| Crystal | Space group | System | Theory | Remark | Result | experimental value |
|---|---|---|---|---|---|---|
| RuTi | Pm-3m, cubic | - | r2SCAN+rVV10 on rescaled r2SCAN geometries | - | formation energy -0.85 eV/atom | formation enthalpy = -154 kJ/mol (calorimetry) |
| ZrIrSn | P-62c, hexagonal | geometry optimized at the r²SCAN level | HSE06 + Boltzmann transport with a constant mean free path | not checked against measurements | transverse orbital magnetoresistance Δρ/ρ (averaged over three axes, with field times mean free path at 100 T nm) 1.4 %; transverse orbital magnetoresistance Δρ/ρ (averaged over three axes, with field times mean free path at 1000 T nm) 54 %; longitudinal orbital magnetoresistance Δρ/ρ (averaged over three axes, with field times mean free path at 100 T nm) 0.49 %; longitudinal orbital magnetoresistance Δρ/ρ (averaged over three axes, with field times mean free path at 1000 T nm) 16 % | - |
| otherwise clean germanium (001)-(2×1) surface | - | reaction Br* + H* → HBr(g) (recombinative desorption) at neighbouring atoms of two dimers in one row (Ge-Br and Ge-H), surface supercell of 2.56 nm² | HSE06-D3(BJ)//r2SCAN+rVV10 | r2SCAN+rVV10 missed its lab check on barriers; no saddle was found | activation barrier 1.94 eV | - |
| amorphous In-Ga-Zn oxide (In:Ga:Zn = 1:2:1) | - | O atom (bonded to 2 In and 1 Ga at 1.86 to 2.16 Å), defect-free, quenched sample 2 | r2SCAN with semicore states | such values missed their lab check; a learned potential made the glass | quadrupole coupling C_Q of ¹⁷O 5.10 MHz | - |
| H-passivated Si(100)-2×1 with each dimer atom bonded to one H | - | reaction RuCpEt(CO)2 → Ru(C5H5)(CO)2* + Et* (opening one of the surface's Si-Si bonds; RuCpEt(CO)2 = dicarbonyl(cyclopentadienyl)(ethyl)ruthenium), 10 Pa gas pressure, 1.18 nm² cell | transition-state theory on HSE06-D3(BJ)//r2SCAN+rVV10 | r2SCAN+rVV10 missed its lab check on sticking probabilities; with estimated vibrations | log10 of the rate constant of the reaction from the adsorbed state in s⁻¹ (250 °C) -8.1 | - |
| Ta at the Σ5 [001] symmetric tilt grain boundary with (210) boundary plane in fcc Ir | - | substitutional solute on the Ir site, 3.03 atoms nm⁻² | PBEsol + spin-orbit coupling + Landauer transport | the same calculation in r2SCAN missed its lab check on pure metals' clean boundaries; may not be converged | specific resistance added to the clean boundary's 0.211 fΩ m²; specific resistance 0.708 fΩ m²; mean electron reflection probability 58.1 %; Landauer conductance per area 0.8206 ×10¹⁵ S/m² | - |
| In-Ga-Zn oxide (amorphous, 4:2:3 metal atomic ratio) | - | O atom (bonded to 1 In, 2 Ga and 1 Zn at 1.86 to 2.42 Å), melt-quench model no. 3, without defects | r2SCAN with semicore states | such values missed their lab check; a learned potential made the glass | quadrupole coupling C_Q of ¹⁷O -1.52 MHz | - |
| methyl-functionalized amorphous SiO2 (model of SiOCH) with 2.8 Si-CH3/nm² and 1.4 OH/nm² | - | reaction OH* + HCOOH → O2CH* + H2O, supercell area of 1.45 nm² | rev-vdW-DF2//r2SCAN+rVV10 | r2SCAN+rVV10 missed its lab check on barriers; one patch of a glass that a learned potential made; the saddle covers only part of the step; the slab may have a lower form | activation barrier (from the adsorbed state) 0.97 eV; transition-state energy (relative to the separated reactants) 0.24 eV | - |